DFT results

trichromium silicide [Fm-3m] by MACE-MPA-0 (machine-learned potential) → lowest Γ-point phonon frequency excluding acoustic modes (imaginary reported as negative) 140.4 cm-1
LaIrCu [Imma] by PBEsol → enthalpy of formation -0.45 eV atom⁻¹
Ba3SnO4 [Pmm2] by LDA → calculated electronic band gap 0.96 eV
Rh6CoNiAl8 [I4/mmm], under biaxial strain of -1.5% in the (001) plane by HSE06 → DOS within ~0.4 eV of E_F 0.254 states/eV per atom, strain energy per atom 7.501 meV atom⁻¹, average in-plane normal stress (+ tensile, − compressive) -6.279 GPa
C5H9I4Hg2NO2 [P1] by HSE06+D3 → electron effective mass m* 0.88 m_0
C2N2Se3 [Pnma], under 2 GPa by LDA → volume per atom 17.4 Å3/atom; vs experiment: C2N2Se3 (Pnma) at ambient pressure: volume = 21.32 Å³/atom (125 K, diffraction)
PtPdCu3 [Imm2] by PBEsol → DOS within ~0.2 eV of E_F 0.543 states/eV per atom
TiWCo2Si4 [P2/m] by mBEEF (remark: doubtful: it includes the strain energy of another functional's geometry) → enthalpy of formation -0.25 eV atom⁻¹
La2Y3LuO9 [P3m1] by SevenNet-0 (machine-learned potential) (remark: without LO-TO splitting) → highest optical phonon frequency at Γ 546 cm-1
Cd2Zn3Ga3 [R32] by PET-OMAD-S (machine-learned potential) → elastic stiffness coefficient c44 10.11 GPa, Poisson's ratio from the Hill-averaged bulk and shear moduli 0.442, longitudinal sound speed in the polycrystalline material 3.135 km/s, speed of sound (shear waves, polycrystal) 1.014 km/s, Θ_D (elastic) 132.2 K
SbInF6 [R-3], under biaxial strain of -0.75% in the (0001) plane by HSE06 (remark: doubtful: it relaxed to a cell whose proportions differ from the given one's by over 8%) → calculated electronic band gap 4.21 eV
CH6N3O4Re [P-1], at 6 GPa by rVV10 → calculated electronic band gap 2.82 eV